Computed values

| compound | space group | case | expt. | method | remark | result |
|---|---|---|---|---|---|---|
| MnCo2Sn3 | #65 | - | - | HSE06 hybrid DFT | doubtful: it relaxed to a cell whose proportions differ from the given one's by over 8% | lowest zone-centre optic mode frequency (negative when imaginary) 69.14 cm^-1 |
| SrLaAuIn | #216 | - | - | r2SCAN-L | - | heat of formation -0.61 eV/atom |
| Sr3InO | #221 | ε_biax = -2% in the (001) plane | - | HSE06 hybrid DFT | - | computed energy gap 0.00 eV |
| Na3NbS2Se2 | #42 | - | - | PET-OMAD-S (machine-learned potential) | - | heat of formation -1.01 eV/atom |
| rock-salt zirconium nitride | - | ε_biax = -0.8% in the (110) plane | unstrained ZrN (Fm-3m): electron–phonon coupling constant = 0.627 (by McMillan's formula from the critical temperature) | DFT (PBEsol) | - | λ 0.675; electronic MFP λe (T = 300 K) 6.280 nm |
| LuAlBr6 | #5 | - | - | r2SCAN+D3(BJ)-ATM+SOC | - | cell volume per atom 30.4 Å³ per atom |
| BaMoSbO6 | #149 | - | - | DFT (PBEsol) | - | lowest zone-centre optic mode frequency (negative when imaginary) 82.42 cm^-1 |
| ordered Sc0.25In0.25Ga0.5N | #10 | under uniaxial strain of +2% in the [001] direction | - | r2SCAN meta-GGA | - | cell volume per atom 10.8 Å³ per atom |
| Be2Mg2SeTe3 | R3m | - | - | r2SCAN meta-GGA | - | conduction-band effective mass 0.38 m₀ |
| RbAg2CuS2 | #139 | cell parameters taken from RbNa2CuS2 | - | HSE06 hybrid DFT | without LO-TO splitting | top zone-centre optical mode 369 cm^-1 |
| MgSc2Rh | #99 | at 6 GPa | - | CHGNet 0.3.0 (machine-learned potential) | - | cell volume per atom 18.5 Å³ per atom |
| copper(I) dicyanamide | #63 | ε_biax = +2% in the (001) plane | - | r2SCAN+D3(BJ) | - | lowest zone-centre optic mode frequency (negative when imaginary) 13.00 cm^-1 |
| CaSb2HfO6 | #146 | - | - | DFT (PBEsol) | - | second-order elastic constant C33 40.65 GPa; second-order elastic constant C44 19.13 GPa; Hill-averaged Poisson ratio 0.212; speed of sound (longitudinal, polycrystalline) 3.368 km s⁻¹; vt (polycrystal) 2.035 km s⁻¹; Debye temperature ΘD from the average sound velocity 266.8 K |
| LaTlO3 | #194 | - | - | r2SCANh | - | computed minimum direct energy gap 2.797 eV |
| Hf2GaC | R-3m | - | - | HISS | - | second-order elastic constant C13 72.64 GPa; second-order elastic constant C33 273.1 GPa; second-order elastic constant C44 96.86 GPa; Hill-averaged Poisson ratio 0.215; speed of sound (longitudinal, polycrystalline) 5.115 km s⁻¹; vt (polycrystal) 3.081 km s⁻¹ |
| WZrSiGe | Pmm2 | - | - | PET-OMAD-S (machine-learned potential) | - | lowest zone-centre optic mode frequency (negative when imaginary) 40.10 cm^-1 |
| RbKN2F | #12 | - | - | DFT-LDA | - | cell volume per atom 18.1 Å³ per atom |
| ordered RbBr0.5I0.5 | #166 | - | - | WC | - | computed minimum direct energy gap 3.716 eV |
| Ga7N2P2As3 | R3m | - | - | r2SCAN meta-GGA | without LO-TO splitting | top zone-centre optical mode 596 cm^-1 |
| ordered SnS0.25Se0.25Te0.5 | #25 | - | - | r2SCAN+SOC | - | cell volume per atom 29.7 Å³ per atom |
| CaAl2C2 | P-3m1 | - | - | PET-OMAD-S (machine-learned potential) | - | cell volume per atom 12.8 Å³ per atom |
| Ga2PSb | Pmn21 | - | - | DFT-LDA | doubtful: it includes the strain energy of another functional's geometry | heat of formation -0.20 eV/atom |
| Fr2NaBiH2F4 | #139 | - | - | PET-MAD-S 1.6 (machine-learned potential) | - | second-order elastic constant C44 17.01 GPa; Hill-averaged Poisson ratio 0.159; speed of sound (longitudinal, polycrystalline) 3.162 km s⁻¹; vt (polycrystal) 2.013 km s⁻¹; Debye temperature ΘD from the average sound velocity 241.7 K |
| ordered Ga0.125Al0.875N | #65 | biaxially strained by +2% in the (001) plane, cell otherwise fixed | - | r2SCAN meta-GGA | - | average nearest-neighbour interatomic distance 2.041 angstrom; minimum distance from Al to its nearest neighbors 2.016 angstrom; longest Al bond length in the first coordination shell 2.089 angstrom |
| InSc2Zr | P4/mmm | - | - | DFT (PBEsol) | - | cell volume per atom 22.3 Å³ per atom |
| TiAgF6 | #2 | biaxially strained by +1.5% in the (001) plane, cell otherwise fixed | - | DFT (PBEsol) | - | lowest zone-centre optic mode frequency (negative when imaginary) 63.44 cm^-1 |
| CeAg2Ga | #225 | - | - | PBEsol+SOC | - | magnetic moment per atom 0.13 μB per atom |
| Rh4Fe | #87 | - | - | r2SCAN meta-GGA | not the ground state | cell volume per atom 13.6 Å³ per atom |
| Ta4CuAu2 | #65 | - | - | SOGGA | - | lowest zone-centre optic mode frequency (negative when imaginary) 61.44 cm^-1 |
| V6WSn | #200 | cell parameters taken from V6WGe | - | DFT (PBEsol) | - | electron-phonon resistivity at 300 K 49.6 μΩ·cm |
| rhombohedral lanthanum ferrite | - | at 2.5 GPa | LaFeO3 (orthorhombic perovskite, Pnma) at ambient pressure: saturation moment per atom = 0.0088 μB (single crystal, in a saturating field, weak ferromagnetic moment of canted antiferromagnet) | mBEEF | - | magnetic moment per atom 0.98 μB per atom |
| Ga7P2As2Sb3 | #119 | - | - | LC-ωPBE+SOC | - | computed energy gap 4.82 eV |